[r2SCAN+rVV10] MnCrB₈ (C2/m): magnetic moment per atom = 0.07 Bohr magnetons per atom
[RPBE] RuLaSr₂O₆ (R3̄) (remark: not the ground state): magnetic moment per atom = 0.30 Bohr magnetons per atom
[revPBE] Fe4N (Pm-3m), +0.5% uniaxial strain along [001]: magnetic moment per atom = 1.77 Bohr magnetons per atom [expt.: unstrained Fe4N (Pm-3m): saturation moment per atom 1.772 μB (powder, magnetization)]
[GGA-PBE] MnVAs (P4/nmm), +2.25% equibiaxial strain in (100), other strain components zero: magnetic moment per atom = 0.94 Bohr magnetons per atom
[r²SCAN] Co₈Nb₃Ta (P3m1), ferromagnetic configuration (remark: doubtful): magnetic moment per atom = 0.91 Bohr magnetons per atom
[r²SCAN] NiPt (P6̄m2): magnetic moment per atom = 0.58 Bohr magnetons per atom [expt.: Ni0.5Pt0.5 (alloy, Fm-3m): saturation moment per atom 0.22 μB (average moment per atom)]
[mBJ] AgCrSe2 (R3m), spins alternating (10-10) planes: magnetic moment per atom = 0.00 Bohr magnetons per atom [expt.: AgCrSe2 (hexagonal delafossite-type, polar R3m): saturation moment per atom 0.7 μB (single crystal, in a saturating field, pulsed-field magnetization)]
[r²SCAN] SnRh₂V (I4/mmm), biaxially strained by +1% in the (001) plane: magnetic moment per atom = 0.49 Bohr magnetons per atom
[GGA-PBE] TiAl (titanium aluminide) (P6̄m2) (remark: doubtful): magnetic moment per atom = 0.17 Bohr magnetons per atom
[GGA-PBEsol] NbMnC (Pnc2), +3.6% uniaxial strain along [001], other dimensions held: magnetic moment per atom = 0.56 Bohr magnetons per atom
[r²SCAN] Fe₂Se₃O₉ (P6₃/m): magnetic moment per atom = 0.00 Bohr magnetons per atom
[PBE+U] Ti₂FeLaO₆ (I4̄2m), constrained to the LaFeSc₂O₆ lattice: magnetic moment per atom = 0.36 Bohr magnetons per atom
[r²SCAN] Au₅Mn₂O₆ (P3̄1m): magnetic moment per atom = 0.00 Bohr magnetons per atom
[GGA-PBEsol] YGdAs₂ (R3̄m): magnetic moment per atom = 1.74 Bohr magnetons per atom
[GGA-PBEsol] BiMnS₂Cl (C2/m), biaxially strained by +1% in the (001) plane: magnetic moment per atom = 1.00 Bohr magnetons per atom
[GGA-PBE] Mn (manganese) (Im3̄m) (remark: not the ground state): magnetic moment per atom = 0.82 Bohr magnetons per atom
[HSEsol] MnMoN2 (P-6m2), at 3 GPa: magnetic moment per atom = 0.00 Bohr magnetons per atom
[HSE06] Pb3SnRu2O9 (P4/mmm): magnetic moment per atom = 0.27 Bohr magnetons per atom
[vdW-DF-cx] CoCuRuTa (Pmmm), at 7.5 GPa: magnetic moment per atom = 0.06 Bohr magnetons per atom
[GGA-PBEsol] Pb₂TiBeSr (P4/nmm), biaxially strained by -1.5% in the (001) plane (remark: doubtful): magnetic moment per atom = 0.28 Bohr magnetons per atom
[r²SCAN] NaFeO2 (C2/m), +2% biaxial strain in the (001) plane: magnetic moment per atom = 0.00 Bohr magnetons per atom [expt.: unstrained NaFeO2 (R-3m): saturation moment per atom 1.25 μB (in a saturating field, pulsed-field magnetization to 25 T)]
[WC] α-cobalt (P6₃/mmc), biaxially strained by -0.8% in the (0001) plane: magnetic moment per atom = 1.59 Bohr magnetons per atom [expt.: unstrained Co (P63/mmc): saturation moment per atom 1.7 μB (0 K)]
[r²SCAN] HfMnRbF₇ (Cmcm): magnetic moment per atom = 0.50 Bohr magnetons per atom
[r²SCAN] AlFeLa₂O₆ (P4/mmm) (remark: doubtful): magnetic moment per atom = 0.43 Bohr magnetons per atom
[r²SCAN] W₂Ni (Fm3̄m), constrained to the NiCu₂ lattice: magnetic moment per atom = 0.00 Bohr magnetons per atom
[GGA-PBE] Fe3NiN (Pm-3m): magnetic moment per atom = 1.54 Bohr magnetons per atom [expt.: saturation moment per atom 1.44 μB]
[SCAN] Pd₃Co (P6₃/mmc), constrained to the CoNi₃ lattice: magnetic moment per atom = 0.78 Bohr magnetons per atom [expt.: unstrained Pd3Co (alloy, Fm-3m): saturation moment per atom 0.85 μB (magnetic induction)]
[r²SCAN] VCdTlO₄ (Cmcm): magnetic moment per atom = 0.00 Bohr magnetons per atom
[PBE+D3(BJ)] VCl₂ (vanadium(II) chloride) (C2/m), biaxially strained by -3% in the (001) plane: magnetic moment per atom = 0.00 Bohr magnetons per atom
[GGA-PBEsol] Ni2PtPd (P4/mmm): magnetic moment per atom = 0.56 Bohr magnetons per atom
[r2SCANh] MnCaF₄ (I4/mcm), biaxially strained by +2.4% in the (001) plane: magnetic moment per atom = 0.83 Bohr magnetons per atom
[SCAN] FeCo (Pm-3m), on the lattice of FePd: magnetic moment per atom = 2.47 Bohr magnetons per atom [expt.: unstrained FeCo (CsCl type (B2), Pm-3m): saturation moment per atom 2.35 μB (atomically ordered)]